Calculated properties

- Sr2CaZn9 in C2/m, (100) surface, 13.5 Å thick layer: HISS calculated E_g 0.0 eV
- SrO in P63/mmc: N12-SX calculated E_g 4.1 eV [measured: SrO (Fm-3m): band gap 6.0 eV]
- HfCuGe2 in P4/nmm, (100) surface, 3.8 Å thick layer: PBEsol calculated E_g 0.0 eV [measured: bulk HfCuGe2 (P4/nmm): band gap 0 eV (a metal, no gap)]
- MgCN2 in R-3m, (10-10) surface, 5.6 Å film: HSE06 (remark: doubtful: the cells may differ in a second way, such as a distortion that only some of them made, so their differences needn't come from the stated change) calculated E_g 2.4 eV
- Au3In3Sn2, (110) film, about 10 Å thick ({110} on the underlying tetragonal axes), with Sb for the outermost In: OFR2 calculated E_g 0.0 eV
- BaTiO3 in C2/c, (001) surface, 11.9 Å thick layer: HISS calculated E_g 6.0 eV [measured: bulk BaTiO3 (tetragonal, P4mm): band gap 3.3 eV]
- Ta2Pt3S2Se8 in C2/m, atomically thin sheet, 1 ML: rVV10 calculated E_g 0.0 eV
- CaTi2In4 in I4/mmm: PBEsol+DMFT calculated E_g 0.0 eV
- Co3Ni2Al5 in P4/mmm: PBEsol calculated E_g 0.0 eV
- PdAuIn2 in P4/mmm, (110) surface, 7.0 Å film: LDA calculated E_g 0.0 eV
- Mn3CrAl4B4 in Cm: TM calculated E_g 0.0 eV
- RhCu2Al3 in P-3m1: HISS calculated E_g 0.0 eV